Simulation summary

PBE gives AgCu2In (space group F-43m) a volume of 16 Å³ per atom.
PBEsol predicts that ordered ZnGe0.5Si0.5N2 (space group Pc) (+2.25% biaxial strain parallel to (001)) has a hole mass (harmonic mean over directions) of 1.087 m_e and a mean in-plane stress, positive in tension of 8.384 GPa.
PBEsol predicts that a sheet of Ge3S2Se4 (remark: doubtful) has an ionization potential of 5.8 eV.
revPBE gives cubic LaAlO3 (+2% uniaxial deformation along [001]) a computed band gap of 3.0 eV. Experimentally, unstrained LaAlO3 (perovskite, R-3c) has a band gap of 5.6 eV.
HSE06 gives ordered Al0.75Ga0.25As (space group P-43m) a computed smallest direct gap of 2.023 eV. Experiment gives Al0.75Ga0.25As (alloy, F-43m) a smallest direct gap of 2.42 eV (300 K, Schottky barrier photoresponse).
PBE gives ZnGeO2 (space group Cmc21) a formation energy of -1.2 eV per atom.
PBE predicts that Ti2CN (space group P3m1) (+2.4% uniaxial deformation along [0001]) has a computed band gap of 0.0 eV.
LDA predicts that Sc2ZnSi (space group P4/mmm) (under 3 GPa pressure) has a volume of 16 Å³ per atom.
rev-vdW-DF2 predicts that NbAsBr (space group P3m1) has a formation energy of -0.5 eV per atom.
PBEsol gives cubic AlP a static dielectric constant of 11. In the lab, AlP (F-43m) shows a static permittivity of 9.8 (zincblende).
PBE predicts that a nanosheet of BiInSb2Te6 (remark: doubtful) has an ionization potential of 4.9 eV.
PBEsol gives PtNiGa2 (space group P4/mmm) (under biaxial strain of +2.4% in the (001) plane, other dimensions fixed) a mean distance to the nearest neighbour of 2.599 Å, a shortest distance from Ni to its first shell of neighbours of 2.569 Å and a longest distance from Ni to its first shell of neighbours of 2.569 Å.
GLLB-SC predicts that ZrSi3O8 (space group Fmm2) has a computed smallest direct gap of 8.947 eV.
WC predicts that MnSnBi (space group Fmmm) (-0.75% biaxial strain parallel to (010)) has a computed band gap of 0.0 eV.
WC predicts that CaFeO2 (space group P4/mmm) has a volume of 11 Å³ per atom. Experimentally, CaFeO2 (P4/mmm) has a volume of 12.69 Å³/atom (diffraction).
PET-OMat-S (machine-learned potential) predicts that Ag3Cu2NiSn2 (space group Pm) (+1.5% biaxial strain parallel to (001)) has an energy relative to the unstrained cell of 2.196 meV/atom and a mean in-plane stress, positive in tension of 1.430 GPa.
PBEsol predicts that Zn5Ga (space group P-6m2) (uniaxial [1-100] strain of -4.5%, laterally clamped) (remark: doubtful: the k-mesh, or the interpolation on it, may be too coarse) has a density of states within about 0.2 eV of the Fermi level of 0.259 states/eV per atom.
PBEsol predicts that LiTi2O4 spinel has a density of 3.792 g/cm³, a mean distance to the nearest neighbour of 1.988 Å, a lattice constant a of 8.358 Å and a mean distance from the O site to its 4 nearest neighbours of 1.991 Å. In experiments on it, a = 8.405 Å (spinel, 300 K).
PBEsol predicts that ScPb2NbO6 (space group Pmm2) (-3% biaxial strain in the (010) plane) (remark: doubtful) has a mean electron effective mass of 0.78 electron masses.
PBEsol predicts that KLiTa2O6 (space group Cmmm) has a mean electron effective mass of 0.39 electron masses.
PBEsol gives MoGeSi (space group I4mm) (-2.4% biaxial strain parallel to (110)) (remark: doubtful) a density of states within about 0.2 eV of the Fermi level of 0.094 states/eV per atom.
rSCAN predicts that a nanosheet of TiSnSe4 (remark: doubtful) has a density of states within about 0.2 eV of the Fermi level of 0.179 states/eV per atom.
PBEsol predicts that Pb3HfZr2O9 (space group P3m1) (+3% biaxial strain parallel to (0001)) has a lowest optical phonon at the zone centre (negative if imaginary) of 18.99 cm⁻¹, a mean electronic relative permittivity of 6.005, a long-wavelength refractive index (mean over directions) of 2.450 and a birefringence (extraordinary less ordinary index) of -0.072.
SevenNet-0 (machine-learned potential) predicts that Ba2BiNbO6 (space group P4/mmm) has a shear modulus (Hill average) of 49.87 GPa, a Young's modulus (Hill average) of 129.8 GPa, an elastic constant C11 of 219.7 GPa, an elastic constant C12 of 65.65 GPa, an elastic constant C13 of 55.90 GPa and an elastic constant C33 of 191.3 GPa.
LDA predicts that CdZnV2O7 (space group C2) (+2.25% biaxial strain parallel to (001)) has a longest distance from Zn to its first shell of neighbours of 2.115 Å and a strain normal to the (001) plane of -2.649 %.
PET-OMat-S (machine-learned potential) predicts that TaMoN2 (space group P-3m1) has a formation energy of -0.8 eV per atom.
r2SCAN predicts that NbSiC2 (space group R3m) has a density of states within about 0.2 eV of the Fermi level of 0.442 states/eV per atom and a mean Fermi velocity of 3.415 10⁵ m/s.
PBEsol gives VMnB (space group Fmmm) (with the lattice vectors of NbMnB) a mean distance to the nearest neighbour of 2.288 Å and a mean distance from the V site to its 15 nearest neighbours of 2.677 Å.
RPBE gives a nanosheet of Y2Sb4Te9 an electron affinity of 3.9 eV.
LDA predicts that NiPt (space group P-6m2) (with the lattice vectors of NiAg) has a density of states at the Fermi level of 1.957 states/eV per atom, a spin polarisation near the Fermi level of -77.87 % and a largest spin moment on one atom of 0.740 μB. In experiments on unstrained Ni0.5Pt0.5 (alloy, Fm-3m), the ordered moment is 0.28 μB (for Ni, magnetic diffuse neutron scattering).
PBEsol gives CrB-type CaSi (under 6 GPa pressure) a longest distance from Si to its first shell of neighbours of 2.382 Å and a change in volume of -8.457 %.
optB88-vdW predicts that Ba2ZrPbO6 (space group Fm-3m) has a Poisson's ratio (Hill average) of 0.251, a longitudinal speed of sound in a polycrystal of 5.815 km/s, a transverse speed of sound in a polycrystal of 3.354 km/s and an elastic Debye temperature of 442.4 K.